Computed values

Crystal, Space group, measured, Functional, Remark, Volume [Å3/atom]
WCl6, "R-3, No. 148", volume = 25.50 Å³/atom (diffraction), LAK, -, 26
alpha-BiB3O6, -, volume = 11.13 Å³/atom (diffraction), DFT (PBE), it relaxed far from the starting structure, 12
RbCoF3, Pm-3m, -, DFT-LDA, -, 13
B20 FeGe, "P2_13, No. 198", volume = 12.89 Å³/atom (diffraction), HSE06+D3, -, 13
Pd2In3, "P-3m1, No. 164", -, BEEF-vdW, -, 21
sinoite (Si2ON2), -, volume = 11.82 Å³/atom (diffraction), LAK, -, 12
c-BN, -, volume = 5.91 Å³/atom (diffraction), B3LYP, -, 6
WCl4, C2/m, -, rev-vdW-DF2, -, 23